First-principles data

Q: What does DFT-PBE give for hexagonal RhSc6Te2 in P-62m?
A: The atomic volume is 22 Å^3/atom.
In the lab, it shows a volume of 22.00 Å³/atom (diffraction).